{"formula": "orthorhombic Nb3B4 (100)", "sg": "Immm, No. 71", "case": "7.8-Å-thick slab", "xc": "DFT (LDA)", "workfunction [eV]": 4.3, "lab value": "Nb3B4 (Immm): work function 3.89 eV (298 K)"}
{"formula": "tetragonal MoCo2Al (110)", "sg": "P4/mmm, No. 123", "case": "3.8-Å-thick slab", "xc": "DFT-PBEsol", "workfunction [eV]": 4.6}
{"formula": "Zn3In", "sg": "Cmcm", "case": "(010) surface, 12.6 Å film", "xc": "DFT (r2SCAN)", "workfunction [eV]": 4.2}
{"formula": "Pd4AuSn", "sg": "C2/m", "case": "(100) surface, 4.2 Å film", "xc": "r2SCAN+SOC", "workfunction [eV]": 4.5}
{"formula": "tetragonal Ag2Cu5 (100)", "sg": "I4/mmm, No. 139", "case": "4.1-Å-thick slab", "xc": "DFT (r2SCAN)", "workfunction [eV]": 4.2}
{"formula": "Au3AgZn4", "sg": "R-3m", "case": "(11-20) surface, 11.0 Å film", "xc": "DFT (r2SCAN)", "workfunction [eV]": 4.7}
{"formula": "monoclinic Ba4PtP (001)", "sg": "C2/c, No. 15", "case": "6.3-Å-thick slab", "xc": "DFT (r2SCAN)", "workfunction [eV]": 2.3}
{"formula": "tetragonal In4GeS3 (100)", "sg": "I4/mmm, No. 139", "case": "8.4-Å-thick slab", "xc": "hybrid DFT (HSE06)", "workfunction [eV]": 4.1}
{"formula": "MgScZr", "case": "(100) slab, t ≈ 8 Å, outermost Mg atoms replaced with Al", "xc": "DFT-PBEsol", "workfunction [eV]": 3.4}
{"formula": "RuIn3", "case": "(100) slab, t ≈ 10 Å, outermost In atoms replaced with Al", "xc": "DFT-PBEsol", "workfunction [eV]": 4.3}
{"formula": "monoclinic CoNi2 (100)", "sg": "C2/c, No. 15", "case": "8.0-Å-thick slab", "xc": "DFT (r2SCAN)", "workfunction [eV]": 5.0}
{"formula": "TiPt3", "sg": "I4/mmm", "case": "(100) surface, 7.8 Å film", "xc": "HISS", "workfunction [eV]": 4.8, "lab value": "TiPt3 (Pm-3m): work function 5.02 eV (single crystal, (111) face, ultraviolet photoelectron spectroscopy)"}